TaTcO4Cl4 (space group Cmm2)
functional: r²SCAN+rVV10
volume: 20.6 Å³ per atom

Cs3PO3S (space group P21/m)
functional: r2SCAN
volume: 26.4 Å³ per atom

ScTi3H6 (space group R-3m)
functional: PBE
volume: 8.9 Å³ per atom

Pb2Mn3(HPO4)2(PO4)2 (space group P21/c)
functional: r2SCAN
volume: 12.3 Å³ per atom
experimental value: volume = 12.29 Å³/atom (296 K, diffraction)

CsCoSe2 (space group Immm)
functional: r²SCAN+rVV10
volume: 30.5 Å³ per atom

Y6Co2In (space group Immm)
functional: r2SCAN
volume: 25.8 Å³ per atom

Li3Cu3V2O8 (space group P1)
functional: r2SCAN
volume: 10.9 Å³ per atom

Li9Fe5O14 (space group P-1)
functional: r²SCAN+U
volume: 8.5 Å³ per atom

Li3NbO4 (space group P2/c)
functional: r2SCAN
volume: 9.3 Å³ per atom
experimental value: Li3NbO4 (C2/m): volume = 9.48 Å³/atom (300 K, diffraction)

LiGdS2 (space group R-3m)
functional: PBE
volume: 21.0 Å³ per atom

Ra2FeO4 (space group C2/m)
functional: r2SCAN
volume: 18.4 Å³ per atom

LiRuF6 (space group P-31c)
functional: r2SCAN
volume: 12.1 Å³ per atom